monoclinic C₄H₁₂Cl₂FeO₄ [P2₁/c] by r²SCAN+rVV10 -> C44 12.4 GPa, C55 7.2 GPa, C66 12.2 GPa, C15 -3.2 GPa, C25 -5.5 GPa, C35 -5.1 GPa
LaYMg6 [R-3m] by r2SCAN meta-GGA -> Fermi-level density of states 0.47 per eV per atom
monoclinic Ba₂YCoO₅ [P2₁/c] by r²SCAN+U -> bulk elastic modulus 87 GPa
orthorhombic K₂BiMoO₄(PO₄) [Ibca] by r2SCAN meta-GGA -> ΔHf -2.21 eV/atom
tetragonal HfPt₅Ge [P4/mmm] by r2SCAN meta-GGA -> electron occupation of the 4p subshell per germanium atom 2.9, occupied Ge 4p band centre relative to EF -5.37 eV
rhombohedral Bi₆GeTe₁₀ [R-3m] by r²SCAN+rVV10 -> K/μ 1.56, longitudinal wave velocity 2.77 km s⁻¹, transverse sound velocity 1.63 km s⁻¹, average speed of sound 1.80 km s⁻¹, ΘD 166 K, lower limit of lattice thermal conductivity 0.32 W m-1 K-1
orthorhombic LiGaSe₂ [Pna2₁] by HSE06 hybrid DFT -> theoretical bandgap energy 3.21 eV; vs observed: band gap = 3.13 eV (295 K, optical transmittance)
monoclinic Ag₅SF₅ [C2/m] by r2SCAN meta-GGA -> cell volume per atom 16.1 Å³/atom
tetragonal Cs₂BaU₂Se₇ [I4/mmm] by r²SCAN+rVV10 -> effective mass of electrons in the (001) plane 3.7 m_e
tetragonal TiRh₅As [P4/mmm] by r2SCAN meta-GGA -> imaginary part of the dielectric constant due to interband transitions at 0.5 eV 50, imaginary part of the dielectric constant due to interband transitions at 0.75 eV 45, imaginary part of the dielectric constant due to interband transitions at 1 eV 41, imaginary part of the dielectric constant due to interband transitions at 1.25 eV 37, imaginary part of the dielectric constant due to interband transitions at 1.5 eV 25, imaginary part of the dielectric constant due to interband transitions at 2 eV 27
orthorhombic Ti₄Mn₃Ir [Pmmm] by r2SCAN meta-GGA -> cell volume per atom 13.7 Å³/atom
orthorhombic Sc₅Ir₂Ga₅ [Immm] by r2SCAN meta-GGA -> average Sc Bader charge 1.47 e, average Ir Bader charge -1.98 e, average Ga Bader charge -0.68 e